First-principles data

r²SCAN run on orthorhombic NiPtSi2(100) slab (Pmn21), 3.5 Å thick finished: electron work function = 4.65 eV
GGA-PBE run on rock-salt nickelous oxide(110) slab, 4.5 Å thick (remark: not the ground state) finished: electron work function = 4.67 eV; vs measured: NiO (NaCl type, Fm-3m): work function 5.55 eV
GGA-PBEsol run on NbS4Sn, 2D form finished: electron work function = 5.69 eV
LDA run on tetragonal Fe2As (P4/nmm), (100) surface, 3.7 Å film finished: electron work function = 4.66 eV
r²SCAN run on tetragonal Cd2SeTe(100) slab (P4/nmm), 6.3 Å thick finished: electron work function = 4.91 eV
GGA-PBEsol run on monoclinic NbS4Sc (P2/m), 2D form, 3L finished: electron work function = 6.15 eV
r2SCAN+rVV10 run on rhombohedral tantalum disulphide (TaS2) (R-3m), 2D form, 4L finished: electron work function = 5.13 eV; vs measured: TaS2 (P63/mmc): work function 5.6 eV
r²SCAN run on rhombohedral CoCuSi4(11-20) slab (R-3m), 3.9 Å thick finished: electron work function = 4.52 eV
GGA-PBE run on rhombohedral Al4CuPt(11-20) slab (R-3m), 6.2 Å thick finished: electron work function = 4.31 eV
LDA run on TiSnS2Se2, Bi substituting for Sn in a sheet, 25% Bi finished: electron work function = 6.17 eV
LDA run on 2H graphite (carbon), 2D form, 2L (remark: doubtful) finished: electron work function = 4.52 eV; vs measured: C (graphene, P63/mmc): work function 4.5 eV (monolayer, UPS)
GGA-PBEsol run on trigonal C2SiV(11-20) slab (P3m1), 6.2 Å thick finished: electron work function = 4.42 eV
GGA-PBEsol run on ZrTi5N6 (C2/m), (100) surface, 6.4 Å film finished: electron work function = 3.07 eV
GGA-PBEsol run on hexagonal AlGeSr(11-20) slab (P-6m2), 6.4 Å thick (remark: doubtful) finished: electron work function = 3.63 eV
BLYP run on NbFeZn2 (P4/mmm), (110) surface, 7.7 Å film finished: electron work function = 3.84 eV
GGA-PBEsol run on rhombohedral CNNb2(11-20) slab (R-3m), 9.4 Å thick finished: electron work function = 3.81 eV